DFT results

* Ni2 Pt1, thin film exposing the (001) face, about 11 Å thick, with Cu for the outermost Ni: r2SCAN (remark: doubtful) magnetic moment 0.5 μB per atom
* RhCoZnSn in F-43m, (110) surface, 6.4 Å film: HSE06 (remark: doubtful) magnetic moment 0.5 μB per atom
* Fe1 Ga1 Ge1 in Fddd: HSE12s magnetic moment 0.7 μB per atom
* Cu3 Ni1 O4 in Fmmm: HSE06 magnetic moment 0.4 μB per atom
* Co1 Cu5 Pt1 in Cm: LDA magnetic moment 0.2 μB per atom
* Co2 Ni3 Pd2 in Imm2, (110) surface plane, 10.4 Å film: PBEsol magnetic moment 0.9 μB per atom
* Mn3 Sb2 in R3̄m, (101̄1) surface plane, 4.5 Å film: PBEsol (remark: doubtful) magnetic moment 0.2 μB per atom
* Gd1 O2 in C2/m, (010) surface plane, 5.8 Å film: HISS magnetic moment 2.3 μB per atom
* Hf1 O9 Ru2 Sr3 in P3̄m1: SCAN+rVV10 magnetic moment 0.3 μB per atom
* C1 Co1 Zr1 in P6̄2m: r²SCAN+rVV10 magnetic moment 0.4 μB per atom
* Ru4FeAl5 in P4/mmm, (110) surface, 8.4 Å film: HSE06 magnetic moment 0.3 μB per atom
* Co1 Mn4 Ti5 in P4/mmm, (110) surface plane, 8.3 Å film: PBEsol magnetic moment 0.4 μB per atom
* YFe4Ge2, (100) film, about 7 Å thick: AM05 magnetic moment 0.7 μB per atom
* Mn1 Pd1 Si2 Y1, thin film exposing the (100) face, about 8 Å thick, with Cu for the outermost Mn: PBEsol magnetic moment 0.3 μB per atom
* Fe1 Pt2 in I4/mmm, (110) surface plane, 9.6 Å film: PBEsol magnetic moment 1.2 μB per atom
* Cr3MoFe16Rh4 in P-43m: PBEsol (remark: doubtful) magnetic moment 0.9 μB per atom
* NpI₃ (neptunium triiodide) in P6₃/m: HISS (remark: not the ground state) magnetic moment 1.0 μB per atom
* MnAl4 in I4/m, (110) surface, 4.4 Å film: WC magnetic moment 0.5 μB per atom
* Cr1 Cu1 O3 S1 Sr2 in P4/nmm, (100) surface plane, 5.8 Å film: r²SCAN+rVV10 magnetic moment 0.4 μB per atom
* K2Pd2CoS4 in Fmmm, (110) surface, 7.9 Å film: HISS magnetic moment 0.3 μB per atom
* Al4 Co1 Ru3 in I4/mmm, (100) surface plane, 4.2 Å film: vdW-DF-cx magnetic moment 0.3 μB per atom
* Co2PdNi4 in R-3m, (11-20) surface, 5.0 Å film: r²SCAN+rVV10 magnetic moment 1.1 μB per atom
* CoNi in C2/m: mBEEF magnetic moment 1.3 μB per atom; vs experiment: CoNi (alloy, Fm-3m): saturation moment per atom = 1.235 μB (magnetic induction)
* Fe3 Sn1, thin film exposing the (101̄0) face, about 9 Å thick: r2SCAN magnetic moment 1.9 μB per atom
* Co1 La2 O6 Pt1 in P2₁/c, (010) surface plane, 5.8 Å film: PBEsol magnetic moment 0.3 μB per atom
* B4 Fe5 Ni3 in Amm2: optPBE-vdW magnetic moment 0.7 μB per atom
* Fe5 Ni1 Pd1 Pt3 in P4mm: r2SCAN magnetic moment 1.8 μB per atom
* U3FePt2Ga3 in P-6: PBEsol (remark: doubtful) magnetic moment 0.5 μB per atom
* Ni3Fe in P63/mmc, (0001) surface, 6.0 Å film: SCAN+rVV10 magnetic moment 1.3 μB per atom
* Mn1 Ni2 Zn1 in Fm3̄m, (110) surface plane, 6.0 Å film: PBEsol magnetic moment 1.1 μB per atom
* Co2Pt3Ni4 in C2/m: PBEsol magnetic moment 0.8 μB per atom
* Rh4CoNi5 in C2/m, (100) surface, 12.8 Å film: HSEsol (remark: doubtful: the run may have ended in a false, metastable or unconverged electronic or spin state) magnetic moment 1.2 μB per atom